DFT results

compound	symmetry	system	functional	remark	result	expt.
Ca1 F6 Re1	R-3, No. 148	(11-20) biaxial strain, ε = -1%	HSE	-	largest spin moment on one atom 1.805 μB; energy relative to the unstrained cell 0.423 meV/atom; mean in-plane stress, positive in tension -0.566 GPa	-
Ag1 As1 Cu1 O4	I-4, No. 82	strained +1.5% in shear between [100] and [001]	GGA-PBEsol	-	largest spin moment on one atom 0.508 μB; energy relative to the unstrained cell 0.209 meV/atom; shear stress 0.339 GPa	-
H6 Mn1 Na3	R-3, No. 148	-	DFT-LDA	-	largest spin moment on one atom 1.960 μB	-
CuSeO3	P-1	at 2 GPa	PBEsol+SOC	not the ground state	largest spin moment on one atom 0.572 μB; largest orbital moment on one atom, in size 0.061 μB	CuSeO3 (monoclinic, P21/c) at ambient pressure: ordered moment 0.46 μB (for Cu, 1.5 K, neutron diffraction)
Cr1 Nb1 O6 Sr2	C2/m, No. 12	external pressure of 4 GPa	HSE	not the ground state	largest spin moment on one atom 2.535 μB	-
Ca1 Mn2 P2	P-3m1, No. 164	+1.5% [0001] uniaxial strain, lateral dimensions fixed	HSE	-	largest spin moment on one atom 4.522 μB	unstrained Ca1 Mn2 P2 (P-3m1): ordered moment 4.2 μB (single crystal, for Mn, 6 K, single-crystal neutron diffraction)
Cs2 F6 K1 Mo1	Fm-3m, No. 225	-	Hartree-Fock	-	largest spin moment on one atom 2.145 μB	-
Bi1 Cu1 K3 Mg1 O6	C2, No. 5	-	PBEsol+SOC	-	largest spin moment on one atom 0.568 μB; largest orbital moment on one atom, in size 0.090 μB	-
Ba2 La1 O6 Ru1	P-1, No. 2	(100) biaxial strain, ε = +0.5%	rev-vdW-DF2	not the ground state	largest spin moment on one atom 1.945 μB	unstrained Ba2 La1 O6 Ru1 (P-1): ordered moment 1.96 μB (powder, for Ru, neutron diffraction)
Sr2CrWO6	I4/m	-	HISS	-	largest spin moment on one atom 2.549 μB	-
BaMoF6	R-3m	-	PBEsol+U+SOC	-	largest spin moment on one atom 1.660 μB; largest orbital moment on one atom, in size 0.682 μB	-
EuAgSF	P4/nmm	-	PBEsol+U	-	largest spin moment on one atom 6.728 μB	-